Simulation summary

orthorhombic Sr2TiSnO6 in Pmm2 by DFT (PBE) (remark: doubtful: it includes the strain energy of another functional's geometry) => formation energy -2.63 eV per atom
trigonal In3GaSb2As2 in P3m1 by MACE-MPA-0 (machine-learned potential) => elastic constant C44 17.88 GPa, Poisson's ratio (Hill average) 0.307, Vickers hardness (empirical estimate) 3.001 GPa, longitudinal speed of sound in a polycrystal 3.665 km/s, transverse speed of sound in a polycrystal 1.934 km/s, elastic Debye temperature 203.7 K
WS2, free-standing 2D crystal by Stillinger-Weber (force field) => lowest optical phonon at the zone centre (negative if imaginary) 276.9 cm⁻¹
CaCl2-type VO2 by DFT (r2SCAN) (remark: doubtful: it includes the strain energy of another functional's geometry) => energy relative to the C2/m structure 4.94 meV/atom
RbCuF3 in Pm-3m by DFT (PBE) => density of states within about 0.4 eV of the Fermi level 0.370 states/eV per atom
tetragonal Sc3InN4 in P4/mmm by PET-MAD-S 1.6 (machine-learned potential) => formation energy -1.64 eV per atom
TiSi2O6 in C2 by PBE+SOC => hole mass (harmonic mean over directions) 2.761 m_e
monoclinic Ga3AlAs3P in Pm by PET-OMat-S (machine-learned potential) => formation energy -0.39 eV per atom
α-PbO2-type GeO2 by PBE+D3(BJ) (remark: doubtful: it includes the strain energy of another functional's geometry) => formation energy -1.66 eV per atom; vs measured: GeO2 (amorphous): formation enthalpy -128.4 kcal/mol (298 K)
tetragonal In2AlSbAs2 in I-4m2, biaxially strained by -1% in the (001) plane by PET-OMat-S (machine-learned potential) => lowest optical phonon at the zone centre (negative if imaginary) 41.56 cm⁻¹
D022 TiAl3 in I4/mmm by DFT (PBEsol) => formation energy -0.41 eV per atom; vs measured: formation enthalpy -142.3 kJ/mol (γ)
orthorhombic Li3BiO4 in Pmn21 by DFT (r2SCAN) => hole mass (harmonic mean over directions) 1.192 m_e
anatase TiO2 by SCAN => calculated smallest direct gap 2.900 eV; vs measured: smallest direct gap 3.98 eV (anatase, experiment quoted from earlier work)
trigonal PtS2 in P-3m1, biaxially strained by -1% in the (0001) plane by GFN1-xTB (tight binding) => lowest optical phonon at the zone centre (negative if imaginary) -291.7 cm⁻¹
NaGaSeTe in P-6m2 by DFT-LDA => formation energy -0.16 eV per atom
MgZnCl4 in P2/m by PBEsol+D3 (remark: doubtful) => hole mass (harmonic mean over directions) 2.198 m_e
eta-Cu2In in P63/mmc by PET-OMat-S (machine-learned potential) => volume 15.4 Å³ per atom
cubic Cu3AgCl4 in P-43m by GFN1-xTB (tight binding) (remark: without LO-TO splitting) => highest zone-center phonon 246 cm⁻¹
tetragonal LiCuIn2Te4 in I-4, biaxially strained by +1% in the (001) plane by DFT (PBEsol) => electron effective mass 0.08 electron masses
tetragonal Ge3Sn in P-4m2 by DFT (r2SCAN) => lattice constant a 4.171 Å, lattice constant c 5.928 Å, density 5.420 g/cm³, mean distance to the nearest neighbour 2.530 Å
rock-salt BaO in Fm-3m by rigid-ion Morse (force field) => longitudinal speed of sound in a polycrystal 3.969 km/s, transverse speed of sound in a polycrystal 2.186 km/s, elastic Debye temperature 263.6 K; vs measured: longitudinal speed of sound 4.523 km/s (rock salt, 298 K, adiabatic, Hill average of single-crystal constants, ultrasonic pulse), transverse speed of sound 2.43 km/s (rock salt, 298 K, adiabatic, Hill average of single-crystal constants, ultrasonic pulse), Debye temperature 297 K (rock salt, 296 K, from elastic constants, Hill average of single-crystal constants)
tetragonal Ca2ScNbO6 in P4/mmm, under 1.5 GPa by HSEsol => calculated smallest direct gap 2.689 eV
orthorhombic tridymite (SiO2) in C2221 by DFT (PBE) => electron effective mass 0.55 electron masses; vs measured: SiO2 (amorphous): electron mass 0.5 m_e (film, tunnelling effective mass, thermally grown thin oxide, Fowler-Nordheim tunnelling)
rock-salt AgBr in Fm-3m by MACE-MPA-0 (machine-learned potential) => shear modulus (Hill average) 8.43 GPa, Young's modulus (Hill average) 23.70 GPa, elastic constant C11 55.05 GPa, elastic constant C12 35.01 GPa, elastic constant C44 7.51 GPa, Poisson's ratio (Hill average) 0.405; vs measured: shear modulus 8.78 GPa (rock salt, single crystal, 300 K, Hill average of measured single-crystal constants, ultrasonic pulse), Young's modulus 25.3 GPa, C11 56.3 GPa (bromyrite, single crystal, 299 K), C12 32.7 GPa (NaCl type, single crystal, 300 K, adiabatic), C44 7.2 GPa (single crystal, 293 K, ultrasonic), Poisson's ratio 0.399 (rock salt, single crystal, 300 K, Hill average of measured single-crystal constants, ultrasonic pulse)